compound & symmetry & system & functional & result & expt. \\
\hline
SiSe2 & I-4 & - & r2SCAN meta-GGA & mean atomic volume 45.3 Å^3/atom & SiSe2 (Ibam): volume 28.28 Å³/atom (diffraction) \\
Te2S & C2 & temperature: 600, bands: hse06, carriers: holes, doping: 19 & perturbation theory (r²SCAN) & clamped-ion permittivity ε∞ used for AMSET transport calculations 11.9 & - \\